r2SCAN gives L12 PtAu3 [Pm-3m] (-0.5% uniaxial strain along [111]) a theoretical VBM–CBM gap of 0.0 eV.
PET-OMat-S (machine-learned potential) gives ErNi4Ag [F-43m] (-1.5% biaxial strain in the (001) plane, other dimensions held) an E_strained − E_unstrained of 6.434 meV per atom and an average of the two in-plane principal stresses (tension taken as positive) of -5.138 GPa.
GW (G0W0@PBE) gives ZrGeO4 [Cmmm] a theoretical smallest direct gap of 2.800 eV.
r2SCAN gives CuO4Sn2Zn [P4mm] (P = 4 GPa) a theoretical VBM–CBM gap of 0.0 eV.
PBE+U predicts that CsMo2O8V [P-3m1] (P = 8 GPa) has a theoretical VBM–CBM gap of 0.0 eV.
PBE+D3(BJ) predicts that Ga6In6S2Se9Te [P31m] (under biaxial strain of +2.4% in the (0001) plane) has an E_strained − E_unstrained of 7.915 meV per atom and an average of the two in-plane principal stresses (tension taken as positive) of 1.965 GPa.
PBEsol gives CdPbSSe [R3m] a V/N of 31 A^3/atom.
PBEsol gives AlCHfTa [P63mc] (remark: doubtful: it includes the strain energy of another functional's geometry) a ΔE relative to the P-3m1 ordered structure (0% unlike pairs) of -38.82 meV per atom.
PBEsol predicts that GeSi [Cm] (uniaxial strain ε = +1.5% along [100]) has a lattice parameter along the a axis of 11.10 Å, a cell parameter along the b axis of 3.909 Å, a unit-cell parameter c of 12.89 Å, a D_calc of 3.589 g/cm3, an average nearest-neighbor distance of 2.398 Å and a minimum first-shell distance around Ge of 2.396 Å.
PBE gives cinnabar-type CdTe (under biaxial strain of +1.5% in the (10-10) plane) a unit-cell parameter c of 10.59 Å, a D_calc of 6.148 g/cm3, an average nearest-neighbor distance of 2.895 Å, a minimum first-shell distance around Te of 2.894 Å, a distance from Te to its farthest first-shell neighbor of 2.914 Å and a lattice strain perpendicular to the (10-10) planes of -1.473 %. When unstrained CdTe (F-43m) is measured, the density is 5.84 g/cm³.
rSCAN gives BaHf2O6Sr [P4/mmm] (under biaxial strain of +1.5% in the (001) plane) a theoretical VBM–CBM gap of 4.1 eV.
PBEsol predicts that B2Mg3O6 [Pnnm] (under biaxial strain of -1.5% in the (010) plane) has a V/N of 9 A^3/atom. In the lab, unstrained B2Mg3O6 (Pnnm) shows a volume of 9.29 Å³/atom (diffraction).
PBE+D3(BJ) gives OSn [Cmc21] (P = 2 GPa) a V/N of 16 A^3/atom. As measured, OSn (Cmc21) at ambient pressure has a volume of 19.88 Å³/atom (diffraction).
PBEsol predicts that Al5As3GaN3 [P3m1] (fixed GaAl5N3P3 cell) has an elastic tensor component C33 of 217.7 GPa, an elastic tensor component C44 of 31.64 GPa, a Poisson's ratio (Voigt–Reuss–Hill average) of 0.364, a polycrystalline longitudinal sound velocity of 6.422 km s⁻¹, a transverse elastic wave velocity in the polycrystal of 2.968 km s⁻¹ and a Debye temperature (elastic) of 404.4 K.
LAK gives O5TiW [Pmc21] (remark: doubtful) a m_h* (harmonic average over directions) of 3.930 m_e.
MACE-MPA-0 (machine-learned potential) gives Co3Mn2Ni3 [P-4m2] (uniaxial strain ε = +1% along [001]) an E_strained − E_unstrained of 0.643 meV per atom and a σ (uniaxial, tension positive) of 1.841 GPa.